DFT results

1. RuNiGeSi [P2₁], uniaxial ε_[010] = +1%, ε_⊥ = 0: PBEsol calculated band gap 0.00 eV
2. Zr2RhAuSn2 [R3m]: PBEsol volume 21.3 Å³/atom
3. CdCl2-type nickel chloride [R3̄m], pressurized to 4.5 GPa: PBEsol largest spin moment on one atom 1.434 μB; vs observed: NiCl2 (R-3m) at ambient pressure: ordered moment 2.11 μB (for Ni)
4. w-BN [P63mc], -1.5% uniaxial strain along [0001]: r2SCAN static permittivity 6.8; vs observed: unstrained BN (hexagonal, P63/mmc): static permittivity 4.08 (ceramic, 298 K, at 1 MHz)
5. PbHg₂SeTe₂ [Imm2], in the unit cell of PbCd₂SeTe₂: PBEsol (remark: doubtful) mean electron mass 0.19 m_e
6. AuNi₃In₂ [P6̄m2]: MACE-MPA-0 (machine-learned potential) shear modulus (Hill average) 41.29 GPa, Young's modulus (Hill average) 108.4 GPa, elastic constant C11 164.8 GPa, elastic constant C12 81.55 GPa, elastic constant C13 48.26 GPa, elastic constant C33 183.6 GPa
7. ZrSiO₄ (zirconium silicate) [Cmmm]: MACE-MPA-0 (machine-learned potential) volume 10.6 Å³/atom; vs observed: ZrSiO4 (I41/amd): volume 10.97 Å³/atom (diffraction)
8. NbW₃Se₈ [P6̄m2], in the unit cell of NbW₃S₈: rev-vdW-DF2 mean distance to the nearest neighbour 2.522 Å, mean distance from the Se site to its 3 nearest neighbours 2.522 Å
9. ZrMnC [I4̄m2]: PET-OMat-S (machine-learned potential) bulk modulus 134 GPa
10. ordered Ga₀.₂₅Al₀.₇₅N [Cm]: SCAN calculated smallest direct gap 4.075 eV; vs observed: Ga0.25Al0.75N (alloy, wurtzite, P63mc): band gap 5.25 eV (film, 300 K, deep-UV photoluminescence)
11. Cu2CoSnSe4 [I-42m], +1.2% biaxial strain in the (110) plane: PBEsol strain normal to the (110) plane -1.215 %
12. AgPd₂FeO₄ [C2/m], (001) in-plane biaxial strain of -3%: CHGNet 0.3.0 (machine-learned potential) volume 13.9 Å³/atom
13. GeSi3 [P3m1]: PBE volume 21.2 Å³/atom
14. Ba₂ZrSnO₆ [P4/mmm]: PBEsol lowest optical phonon at the zone centre (negative if imaginary) 83.27 cm⁻¹, mean electronic relative permittivity 4.769, long-wavelength refractive index (mean over directions) 2.184, birefringence (extraordinary less ordinary index) 0.005
15. MoSiC₂ [P3m1], (101̄0) in-plane biaxial strain of +0.8%: PET-OMat-S (machine-learned potential) energy relative to the unstrained cell 1.643 meV/atom, mean in-plane stress, positive in tension 3.026 GPa
16. In2Ga2SbP3 [Cmm2]: r2SCAN volume 25.0 Å³/atom